DFT-HSE06 predicts that CaLaAlSi (space group Amm2) has a D(E) averaged from about 0.4 eV below to about 0.4 eV above EF of 0.415 states/eV per atom. DFT-PBEsol gives KTl2InBr4 (space group P2/m) (-2.4% biaxial strain in the (100) plane) (remark: without LO-TO splitting) an ω_max(Γ) of 124 1/cm. DFT-PBEsol gives Ta4NiCo (space group I422) a min. optical phonon freq. at Γ (imag. as negative) of 72.33 1/cm. DFT-PBEsol gives AuPAs (space group P3m1) a min. optical phonon freq. at Γ (imag. as negative) of 127.7 1/cm. r2SCAN+D3(BJ) gives V4TeSe (space group Imma) an E_f of -0.35 eV atom⁻¹. Experiment gives KTaO3 (Pm-3m) a volume of 12.69 Å³/atom (298 K, diffraction). SevenNet-l3i5 (machine-learned potential) gives KTaO3 (space group Cmmm) a volume of 13.8 Å^3/atom. PET-MAD-S 1.6 (machine-learned potential) predicts that BaSrCuAs2 (space group Cmc21) (remark: doubtful: it relaxed to a cell whose proportions differ from the given one's by over 8%) has a min. optical phonon freq. at Γ (imag. as negative) of 54.98 1/cm. PET-OMat-S (machine-learned potential) gives Sr2Ir3Ag (space group R-3m) an elastic stiffness constant C44 of 40.43 GPa, a Hill-averaged Poisson ratio of 0.316, a longitudinal sound velocity vl (polycrystalline) of 3.869 km s⁻¹, a polycrystalline transverse sound velocity of 2.008 km s⁻¹ and a Debye temperature (elastic) of 246.2 K. DFT-r2SCAN gives PbHg2ZnTeS3 (space group Pmm2) an E_f of -0.41 eV atom⁻¹. DFT-r2SCAN predicts that Pb2CuO2F2 (space group I4/mmm) (on the lattice of Ba2CuO2F2) (remark: without LO-TO splitting) has an ω_max(Γ) of 549 1/cm. DFT-HSE06 gives K2AlO2F (space group P-3m1) a calculated minimum direct band gap of 6.245 eV, a Voigt–Reuss–Hill shear modulus of 51.06 GPa, a modulus of elasticity (Hill average) of 130.5 GPa, an elastic stiffness constant C11 of 160.1 GPa, an elastic stiffness constant C12 of 82.29 GPa and an elastic stiffness constant C13 of 41.56 GPa. DFT-PBEsol gives As4Te3 (space group R-3m) an E_f of 0.01 eV atom⁻¹. DFT-r2SCAN predicts that RbScC2S6 (space group R-3) has a mass density of 2.283 g cm⁻³, a nearest-neighbor distance averaged over all atoms of 1.967 Å, a unit cell dimension a of 5.982 Å, a c of 24.43 Å and an average distance from S to the nearest atom of 1.713 Å. TASK predicts that K2CuBi (space group Cmcm) has a CBM effective mass of 0.50 m_0. DFT-PBEsol gives Ni3SbSn2 (space group P6/mmm) an elastic stiffness constant C33 of 215.1 GPa, an elastic stiffness constant C44 of 61.50 GPa, a free-carrier plasma energy averaged over all directions of 5.130 eV, a basal-plane Drude plasma energy ħω_p of 4.544 eV, a Drude plasma energy ħω_p along the c axis of 6.138 eV and an orientation-averaged ρλ product of 10.28 10⁻¹⁶ Ω m². DFT-HSE06 predicts that Cu2ZnSiS2Se2 (space group C2) has a calculated energy gap of 2.05 eV.